First-principles data

Task: estimate the AM05 result for vacancy-ordered double perovskite Cs2SnCl6 (space group Fm-3m).
Answer: volume 33.9 Å³ per atom
When it is measured, the volume is 30.77 Å³/atom (diffraction).

Task: estimate the DFT (r2SCAN) result for ordered Si0.5Ge0.25Sn0.25 (space group Pmm2) (+2% biaxial strain in the (001) plane).
Answer: volume 24.7 Å³ per atom